Tl2GeO3 in Cmc21 / HSE / theoretical minimum vertical gap between the valence and conduction bands: 3.57 eV
sodium niobium oxide in R3c / HSE / theoretical minimum vertical gap between the valence and conduction bands: 4.36 eV / theoretical band gap with SOC: 4.33 eV / volumetric mass density: 4.56 g/cm³ / energy above the convex hull of competing phases: 12 meV/atom [observed: NaNbO3 (Pbcm): smallest direct gap = 4.45 eV (295 K, spectroscopic ellipsometry), band gap = 3.4 eV (photoconductivity); NaNbO3 (orthorhombic, Pbcm): density = 4.55 g/cm³]
8-manganese tetraphosphide / HSE / theoretical minimum vertical gap between the valence and conduction bands: 1.65 eV [observed: band gap = 0.28 eV (monoclinic 8-layer (8L), single crystal, thermal gap, twice the resistivity activation energy, resistivity vs temperature)]
Ba4Bi2O in I4mm / HSE / theoretical minimum vertical gap between the valence and conduction bands: 1.07 eV / theoretical band gap with SOC: 0.49 eV
samarium oxide iodide in P4/nmm / HSE06+D3 (remark: 4f levels left out) / theoretical minimum vertical gap between the valence and conduction bands: 4.58 eV / theoretical band gap with SOC: 4.17 eV
AgIn2SbTe2 in I-4m2 / HSE06+D3 / theoretical minimum vertical gap between the valence and conduction bands: 0.63 eV / theoretical band gap with SOC: 0.39 eV / volumetric mass density: 6.04 g/cm³ / energy above the convex hull of competing phases: 26 meV/atom
SrPbO2 in P21/m / HSE / theoretical minimum vertical gap between the valence and conduction bands: 3.32 eV / theoretical band gap with SOC: 3.16 eV
wurtzite-derived orthorhombic zinc tin nitride in Pna21 / HSE06+D3 / theoretical minimum vertical gap between the valence and conduction bands: 1.50 eV / theoretical band gap with SOC: 1.50 eV / volumetric mass density: 6.72 g/cm³ / energy above the convex hull of competing phases: -49 meV/atom
SrNb2O4 in Pbcm / HSEsol / theoretical minimum vertical gap between the valence and conduction bands: 2.19 eV / volumetric mass density: 6.18 g/cm³ / energy above the convex hull of competing phases: -66 meV/atom
MgCdZn2Te4 in I-4 / HSE / theoretical minimum vertical gap between the valence and conduction bands: 2.25 eV / theoretical band gap with SOC: 1.95 eV
white P in P-1 / HSE / theoretical minimum vertical gap between the valence and conduction bands: 3.80 eV [observed: band gap = 1.9 eV (fibrous red phosphorus)]
AlSb2Se2Cl4 in P-1 / HSE / theoretical minimum vertical gap between the valence and conduction bands: 1.75 eV